| Formula | Space group | Theory | Volume [Å³ per atom] | experimental value |
|---|---|---|---|---|
| RhNiCu4 | P4/mmm | DFT (LDA) | 11.2 | - |
| Co2Pd3Si10 | Immm | DFT-PBEsol | 14.3 | - |
| CaSnO3 | R-3 | SevenNet-0 (machine-learned potential) | 13.9 | volume = 13.29 Å³/atom (diffraction) |
| Si2GeO6 | C222 | MACE-MPA-0+D3(BJ) (machine-learned potential) | 14.6 | - |
| Li6TaNbO8 | P-1 | MACE-MPA-0 (machine-learned potential) | 9.7 | - |
| Sc3Mn2IrGe3 | Amm2 | DFT-PBEsol | 15.9 | - |
| orthorhombic MnCoSi | Pnma | PET-OMat-S (machine-learned potential) | 11.9 | volume = 12.27 Å³/atom (diffraction) |
| Lu2O2Se (lutetium oxyselenide) | P-3m1 | PET-MAD-S 1.6 (machine-learned potential) | 16.2 | - |
| Cs2Rb2HgBi2 | R-3m | r²SCAN+SOC | 55.0 | - |
| InAl3As3Sb | R3m | DFT-r2SCAN | 25.8 | - |
| PdNi2Sn4 | C2/m | PET-OMat-S (machine-learned potential) | 19.3 | - |
| Hf5N4 | I4/m | PET-OMAD-S (machine-learned potential) | 12.6 | - |
| HfZr2N | Immm | DFT-r2SCAN | 18.1 | - |
| Ba6Sc3AlO12 | Amm2 | DFT-r2SCAN | 16.3 | - |
| BaAg2Al2 | I4/mmm | MACE-MPA-0 (machine-learned potential) | 24.2 | - |
| CoPS | P21/c | DFT-PBEsol | 13.0 | - |
| IrIn5 | I4/mcm | DFT-PBEsol | 22.2 | - |
| Ba3In2Bi4 | C2/m | DFT-r2SCAN | 39.1 | - |
| YCuP | P-6m2 | r²SCAN+SOC | 17.5 | - |
| BaSr4Ca | Amm2 | DFT-r2SCAN | 55.9 | - |
| MnNi2Ga3 | P4/mmm | DFT-PBEsol | 12.1 | - |
| Na2LiRhH6 | Fm-3m | DFT-HSE06 | 9.4 | - |
| TiAl3-type TaNi3 | - | SevenNet-l3i5 (machine-learned potential) | 12.4 | volume = 12.26 Å³/atom (diffraction) |
| HfTiNi2Ge2 | Cm | DFT-HSE06 | 15.5 | - |